{"compound": "monoclinic HfO2", "space_group": "P21/c", "method": "GW (G0W0@PBEsol)", "calculated smallest direct gap [eV]": 5.854, "observed": "smallest direct gap 5.61 eV (monoclinic, powder, 300 K, diffuse reflectance)"}
{"compound": "t-tellurium", "method": "DFT (PBE)", "remark": "without LO-TO splitting", "highest zone-center phonon frequency [cm⁻¹]": 130, "observed": "highest zone-centre phonon 140 cm⁻¹ (trigonal, 300 K, Raman scattering)"}
{"compound": "Cu5 F8 Ni1", "space_group": "R-3m", "method": "PBE+U", "largest spin moment on one atom [μB]": 1.830}
{"compound": "Cu3 P1 Sb1", "space_group": "P-6m2", "system": "under 10 GPa", "method": "revPBE+D3(BJ)", "density of states within about 0.2 eV of the Fermi level [states/eV per atom]": 0.631}
{"compound": "Ba1 Pb1 S2", "space_group": "R-3m", "system": "-3% uniaxial deformation along [11-20]", "method": "GW (G0W0@PBE)", "calculated band gap [eV]": 2.50}
{"compound": "Al1 Cu2 Ru1", "space_group": "Fm-3m", "method": "PET-OMat-S (machine-learned potential)", "elastic constant C11 [GPa]": 159.1, "elastic constant C12 [GPa]": 173.7, "elastic constant C44 [GPa]": 106.2}
{"compound": "Au1 Cu1 Pd1 Sn1", "space_group": "F-43m", "system": "under 5 GPa", "method": "DFT (PBEsol)", "calculated band gap [eV]": 0.00}
{"compound": "Mg2Zn2S3Se", "space_group": "Amm2", "system": "-1% biaxial strain in the (100) plane", "method": "PW91", "calculated smallest direct gap [eV]": 2.178}
{"compound": "rocksalt burnt lime", "system": "+3% equibiaxial strain in (001)", "method": "hybrid DFT (HSE06)", "calculated smallest direct gap [eV]": 5.616, "observed": "unstrained CaO (NaCl structure, Fm-3m): smallest direct gap 6.88 eV (2 K, at X)"}
{"compound": "Cu3Au-type AuAg3", "method": "DFT (PBEsol)", "density of states within about 0.2 eV of the Fermi level [states/eV per atom]": 0.262, "shear modulus (Hill average) [GPa]": 35.66, "Young's modulus (Hill average) [GPa]": 98.21, "elastic constant C11 [GPa]": 159.3, "elastic constant C12 [GPa]": 120.0, "elastic constant C44 [GPa]": 53.19}
{"compound": "Al2 Mo1 Ti1", "space_group": "Pmmm", "system": "under 3 GPa", "method": "DFT (PBE)", "volume [Å³ per atom]": 15.4}
{"compound": "ordered Zn0.5Cd0.5PbO2", "space_group": "P4mm", "method": "r2SCAN+rVV10", "remark": "doubtful", "hole mass (harmonic mean over directions) [m_e]": 1.245}
{"compound": "Ag2 Au1 Cu2 In7", "space_group": "P2", "system": "-3% equibiaxial strain in (001)", "method": "DFT (r2SCAN)", "volume [Å³ per atom]": 20.1}
{"compound": "wurtzite lithium chloride", "system": "-1.6% equibiaxial strain in (0001)", "method": "SCAN", "calculated smallest direct gap [eV]": 6.715, "observed": "unstrained LiCl (NaCl structure, Fm-3m): band gap 9.4 eV"}
{"compound": "MgZnPI", "space_group": "P3m1", "system": "at 8 GPa", "method": "GW (G0W0@PBE)", "calculated band gap [eV]": 2.20}
{"compound": "cubic BaFeO3", "space_group": "Pm-3m", "system": "spin-restricted", "method": "DFT (PBE)", "lattice constant a [Å]": 3.917, "density [g/cm³]": 6.661, "mean distance to the nearest neighbour [Å]": 2.121, "observed": "BaFeO3 (cubic perovskite, Pm-3m): a = 3.97 Å (powder); BaFeO3 (perovskite type): density 6.303 g/cm³ (X-ray cell volume)"}
{"compound": "SiSe2", "space_group": "I-42d", "method": "DFT (PBE)", "remark": "without LO-TO splitting", "highest zone-center phonon frequency [cm⁻¹]": 432, "observed": "SiSe2 (bulk chain structure of edge-sharing tetrahedra, Ibam): highest zone-centre phonon 515 cm⁻¹ (Raman)"}
{"compound": "CoNiF6", "space_group": "P42nm", "method": "PBE+U", "largest spin moment on one atom [μB]": 1.830}
{"compound": "ordered W0.6Mo0.4", "space_group": "C2/m", "system": "+2% biaxial strain parallel to (010), zero out-of-plane strain", "method": "DFT (PBEsol)", "density of states within about 0.2 eV of the Fermi level [states/eV per atom]": 0.537}
{"compound": "Ge1 Si1 Sn1 Te6", "space_group": "Cc", "method": "DFT (r2SCAN)", "formation energy [eV per atom]": -0.03}
{"compound": "ordered BaZr0.5Ti0.5O3", "space_group": "Fm-3m", "method": "DFT (PBEsol)", "lowest optical phonon at the zone centre (negative if imaginary) [cm⁻¹]": 119.1, "mean electronic relative permittivity": 5.700, "long-wavelength refractive index (mean over directions)": 2.387, "birefringence (extraordinary less ordinary index)": 0.000}
{"compound": "C1 Ga4", "space_group": "P-43m", "system": "under 2 GPa", "method": "DFT (r2SCAN)", "lattice constant a [Å]": 4.258, "density [g/cm³]": 6.256, "mean distance to the nearest neighbour [Å]": 2.033, "shortest distance from Ga to its first shell of neighbours [Å]": 2.033, "longest distance from Ga to its first shell of neighbours [Å]": 2.033, "change in volume [%]": -2.627}
{"compound": "Co2CuAl", "space_group": "P-6m2", "method": "EAM (force field)", "elastic constant C44 [GPa]": 34.17, "Poisson's ratio (Hill average)": 0.327, "longitudinal speed of sound in a polycrystal [km/s]": 4.653, "transverse speed of sound in a polycrystal [km/s]": 2.360, "elastic Debye temperature [K]": 340.0}
{"compound": "monoclinic lanthanum orthotantalate", "space_group": "P21/c", "system": "+1% uniaxial deformation along [010]", "method": "DFT (r2SCAN)", "hole mass (harmonic mean over directions) [m_e]": 2.087, "energy relative to the unstrained cell [meV/atom]": 0.820, "uniaxial stress, positive in tension [GPa]": 2.104}
{"compound": "manganese silicon nitride (MnSiN2)", "space_group": "Pna21", "system": "+0.5% equibiaxial strain in (010)", "method": "DFT (r2SCAN)", "longest distance from N to its first shell of neighbours [Å]": 1.752, "strain normal to the (010) plane [%]": -0.427}
{"compound": "Ag3 Cu3 Sn2", "space_group": "Pmm2", "method": "RPBE", "remark": "doubtful: it includes the strain energy of another functional's geometry", "formation energy [eV per atom]": 0.15}
{"compound": "ordered Zr0.5Ti0.5Ir2", "space_group": "F-43m", "system": "under 20 GPa", "method": "rev-vdW-DF2", "calculated band gap [eV]": 0.00}
{"compound": "zincblende gallium mononitride", "method": "HSE06@PBE", "calculated band gap [eV]": 2.74, "observed": "band gap 3.3 eV (zincblende, 0 K)"}
{"compound": "TiTaGe2Si2", "space_group": "C2", "method": "vdW-DF-cx", "density of states within about 0.2 eV of the Fermi level [states/eV per atom]": 0.299}
{"compound": "Rb2MnF6", "space_group": "Fm-3m", "method": "DFT (PBE)", "net magnetic moment [μB per atom]": 0.33}
{"compound": "rocksalt sodium fluoride", "method": "hybrid DFT (HSE06)", "calculated smallest direct gap [eV]": 8.663, "observed": "optical gap 10.71 eV"}
{"compound": "Cd1 Cu2 S4 Ti1", "space_group": "I-42m", "method": "DFT (PBEsol)", "lattice constant a [Å]": 5.437, "lattice constant c [Å]": 10.55, "density [g/cm³]": 4.424, "mean distance to the nearest neighbour [Å]": 2.306, "shortest distance from Cd to its first shell of neighbours [Å]": 2.512, "longest distance from Cd to its first shell of neighbours [Å]": 2.512}